crystal	symmetry	system	theory	remark	VBM depth below vacuum [eV]	expt.
Mg2SeTe	R-3m	(11-20) surface, 10.0 Å film	SCAN	-	4.88	-
CsLiCl2	P4/nmm	(001) surface, 9.4 Å film	PBEsol	-	6.05	-
GaAlP2	R-3m	(11-20) surface, 9.6 Å film	HISS+SOC	-	5.78	-
Cd1 Hg1 S1 Se1	#156	(11-20) facet, 6.4 Å thick film	HSE06	-	6.32	-
Ca1 Li1 Sb1	#62	(0 0 1) facet, 4.1 Å thick film	PBEsol	-	3.34	-
dicopper tin trisulfide	#36	(1 1 0) facet, 11.4 Å thick film	r2SCAN+D3(BJ)	-	5.18	Cu2SnS3 (Cc): ionisation energy = 5.18 eV (powder, photoemission yield spectroscopy)
Ba1 In2 Te4	#125	(1 0 1) facet, 8.1 Å thick film	r2SCAN	-	5.38	-
Ca4 Ge1 S5	-	thin (100)-oriented layer, ~9 Å thick, indexed on the ordered crystal's axes	BLYP	-	4.09	-
ordered Mg0.5Cd0.5S	#59	(0 1 0) facet, 10.6 Å thick film	r2SCAN	-	5.61	-
InRhO3 perovskite	-	(1 0 0) facet, 8.1 Å thick film	r2SCAN	-	5.30	-
Al1 Ga1 S3	-	neutral missing S atom (v_S) (next to 2 Al and 1 Ga) in a sheet, supercell of 20 atoms	HSE12s	doubtful	6.41	-
Br3 Li1 Sn1	#11	(0 1 0) facet, 6.5 Å thick film	r2SCAN	-	6.09	-
Gadox (gadolinium oxysulfide)	-	(11-20) facet, 3.8 Å thick film	r2SCAN	-	5.02	-
BeZn3S4	I-42m	(100) surface, 7.8 Å film	vdW-DF2	-	6.61	-
ordered PtSe1.5Te0.5	#6	ultrathin sheet, thickness 1 layer	rVV10	doubtful	5.13	-
In2 Sb4 Sn1 Zn1	#121	(1 0 0) facet, 12.8 Å thick film	r2SCAN	-	5.04	-